| Crystal | Space group | System | Method | Remark | Result | expt. |
|---|---|---|---|---|---|---|
| B1 ZrN | - | compare: structure | GGA-PBEsol | - | electronic band gap from the PBE functional revised for solids (PBEsol) 0.00 eV | band gap 0 eV (a metal, no gap) |
| ZrTaB4 | P6/mmm | - | r²SCAN | - | net magnetic moment μ 0.0 μB per atom | - |
| Ba6Mn5O15 | R32 | temperature: 300 | r2SCAN+U | without scattering by spins | r2SCAN+U Boltzmann-transport lattice thermal conductivity κl along the highest-κ direction at 300 K 4.27 W m⁻¹ K⁻¹; orientation-averaged κph at 300 K with all elements monoisotopic (Boltzmann transport, r2SCAN with a Hubbard U correction) 2.95 W m⁻¹ K⁻¹; κL along a at 300 K (BTE, r2SCAN+U) 2.28 W m⁻¹ K⁻¹; r2SCAN+U phonon thermal conductivity in the b direction at 300 K from the Boltzmann transport equation 2.28 W m⁻¹ K⁻¹; lattice thermal conductivity along the c axis at 300 K (BTE, r2SCAN+U) 4.27 W m⁻¹ K⁻¹ | - |
| Ba7Bi8O24 | P-4m2 | - | r²SCAN | - | transparency bandwidth above the lowest plasmon energy 0.52 eV; width of the spectral range with hyperbolic behavior 0.00 eV; metric chroma (C*) 17; CIELAB lightness 36; CIELAB a* -9; b* (yellowness/blueness) -15 | - |
| Co2Ni | Pnma | - | r²SCAN | - | net magnetic moment μ 1.5 μB per atom | - |
| Mn4Al3Si4 | I4/mmm | gap: HSE06, wavelength: 365, period: 100, width: 30, height: 150 | r2SCAN, with independent particles | - | real part of the film's complex refractive index at 365 nm 3.92; extinction coefficient κ of the film at a wavelength of 365 nm 2.32 | - |
| HgHf3Te6 | R3m | - | r2SCAN+rVV10 | - | mass density 8.00 g/cc; atomisation energy per atom 4.44 eV per atom; total DOS at the Fermi energy 0.13 per eV per atom | - |
| ZrSe3 | P21/m | - | r2SCAN+rVV10 with the gap of HSE06, with independent particles | - | largest principal refractive index in the long-wavelength limit 3.39; effective single-oscillator energy 3.9 eV | - |
| Mg2AgB2 | R-3m | spin-orbit: if heavy | isotropic Eliashberg theory in r2SCAN | - | superconducting transition temperature from isotropic Eliashberg theory 1.9 K | - |
| BeBPS | Pmn21 | - | HSE | - | computed direct gap Eg^dir 3.02 eV; mass density 2.66 g/cc; formation energy with respect to competing phases 175 meV atom⁻¹ | - |
| HgGa4P4Se | R3m | - | HSE | - | computed Eg 1.6 eV | - |
| Ni2CrWO8 | Amm2 | - | r2SCAN with the gap of HSE06, with independent particles | - | extinction coefficient κ of the film at a wavelength of 193 nm 1.13; real part of the film's complex refractive index at 193 nm 2.22 | - |
| TiO2 | Pbcn | - | HSE | - | computed direct gap Eg^dir 3.63 eV; mass density 4.31 g/cc; formation energy with respect to competing phases 34 meV atom⁻¹ | TiO2 (anatase, I41/amd): smallest direct gap 3.5 eV; TiO2 (phase not stated): density 4.26 g/cm³ |
| CuSbSe | Pnma | - | r2SCAN+rVV10 | - | G 24 GPa; modulus of elasticity in tension 64 GPa | - |
| Tl2In2Ga2Te9 | P-4 | - | r²SCAN | - | net magnetic moment μ 0.0 μB per atom | - |
| ScSbO4 | Pnc2 | temperature: 300, mass of: Sb, mass: 45.0 | Boltzmann equation in r2SCAN, with Sb's mass set to 45 | - | relative coherence contribution to the lattice thermal conductivity at 300 K (BTE, r2SCAN, one element's mass changed) 2.19 %; four-phonon contribution to the total scattering rate of heat-carrying phonons at 300 K with one element's mass modified (BTE, r2SCAN) 2.5 %; phonon mean free path at 50% cumulative lattice thermal conductivity at 300 K (BTE, r2SCAN, one element's mass changed) 55.4 nm; κL along a at 300 K (BTE, r2SCAN, one element's mass modified) 18.70 W m⁻¹ K⁻¹; r2SCAN lattice thermal conductivity κ_lat in the b direction at 300 K from the Boltzmann transport equation with one element's mass altered 19.50 W m⁻¹ K⁻¹; κph ∥ c (300 K, phonon BTE, DFT-r2SCAN, modified mass for one element) 19.33 W m⁻¹ K⁻¹ | - |
| ordered Ba0.5Sr0.5MgZnP2 | P21/m | - | r2SCAN+rVV10 | - | G 35 GPa; modulus of elasticity in tension 89 GPa | - |
| Rb2CdGeTe4 | I-42m | - | HSE | - | computed Eg 1.3 eV | - |
| VB | I41/amd | spin-orbit: if heavy | r2SCAN with the coupling to phonons | - | r2SCAN electronic specific heat coefficient γ, including any spin-orbit correction 1.90 mJ/(mol K²) | - |
| Bi2GeSe4 | Cm | - | r2SCAN+D4, an upper bound | - | polar well depth 1.3 meV atom⁻¹; polarisation switching energy barrier Eb 1.3 meV atom⁻¹ | - |
| PdAl2 | Fm-3m | - | LDA | - | heat of formation -0.7 eV per atom | - |
| (001)-oriented MgGaAlO4 surface | Imma | - | r²SCAN | - | ionization potential 8.4 eV | - |
| AgCdBeInTe4 | I-4 | - | G0W0 from r2SCAN (with r2SCAN's spin-orbit coupling added) | - | computed lowest direct G₀W₀ quasiparticle gap including SOC 1.18 eV; computed Eg,dir − Eg (G0W0+SOC) 0.00 eV | - |
| MgCd3Se4 | P-43m | - | perturbation theory (r2SCAN) | - | ε_inf specified in the AMSET settings 5.7 | - |